Calculated properties

Crystal & Symmetry & System & Functional & Remark & Result & measured \\
\hline
ZrTiN2 & R-3m & - & DFT (PBEsol) & - & modulus of rigidity 169 GPa; elastic modulus 422 GPa & - \\
GeSi₂O₆ & C2/c, monoclinic & - & DFT (PBEsol) & - & modulus of rigidity 16 GPa; elastic modulus 33 GPa & - \\
neodymium samarium telluride (NdSmTe₃) & Pnma, orthorhombic & - & the study of doping limits (r²SCAN+rVV10, against HSE06's band edges) & - & E_C − E_F at the n-type doping limit -1.34 eV; p-type doping limit above the VBM -0.50 eV; larger of the n-type and p-type doping limits -0.50 eV & - \\
TiAs & P63/mmc & - & DFT (r2SCAN) & - & atomic volume 17.3 Å³/atom & - \\
Fe-Ni-Pt compound Fe₃Ni₃Pt₂ & Fmmm, orthorhombic & - & DFT (r2SCAN) & - & net magnetization 1.58 μB per atom & - \\
chalcopyrite CuInS2 & I-42d & (110) surface & DFT (r2SCAN) & - & surface formation energy 0.52 J/m² & - \\
cubic perovskite SZO & - & - & r²SCAN+rVV10 & - & atomic volume 14.2 Å³/atom & SrZrO3 (Pnma): volume = 13.79 Å³/atom (diffraction) \\
Mg-Rh-Cu compound Mg₂RhCu₃ & R3̄m, rhombohedral & (112̄0) surface plane & r²SCAN+rVV10 & - & surface formation energy 1.77 J/m² & - \\
BiIn₈Ga₁₆Al₇O₄₈ & C2, monoclinic & - & G0W0 with spin-orbit coupling & - & theoretical VBM–CBM gap 3.42 eV & - \\
calcium palladium antimonide (Ca₂Pd₃Sb₄) & I4/mmm, tetragonal & - & DFT (r2SCAN) & - & E_form -0.77 eV atom⁻¹ & - \\
stannite Cu₂ZnSiTe₄ & - & H interstitial & the study of a defect in DD-RSH-CAM (with r²SCAN+rVV10's lattice and size correction) & - & depth of the defect donor level below the conduction band edge (DD-RSH-CAM functional) 0.91 eV; defect acceptor level above the VBM (DD-RSH-CAM) 0.47 eV; depth of the deepest CTL from the closest band edge (DD-RSH-CAM functional) 0.47 eV; H⁺ interstitial formation energy for E_F at the top of the valence band (DD-RSH-CAM, chemical potential set by H₂ gas) 1.49 eV & - \\
Sr₂Al₂SiO₇ & Cmm2, orthorhombic & - & hybrid DFT (HSE06) & - & net magnetization 0.00 μB per atom & - \\
KHTeOF₄ & P2₁, monoclinic & - & r²SCAN+rVV10 & - & net magnetization 0.00 μB per atom & - \\
K₃YSi₂O₇ & P6₃/mmc, hexagonal & neutral O vacancy defect, O-rich & DFT (r2SCAN) & - & formation energy 6.15 eV & - \\
orthorhombic perovskite SrUO₃ & - & (101) surface plane & DFT (r2SCAN) & may be polar & surface formation energy 0.82 J/m² & - \\
Co-Ir compound CoIr & Pmma, orthorhombic & - & DFT (r2SCAN) & - & average energy of a set of vacancies 1.86 eV & - \\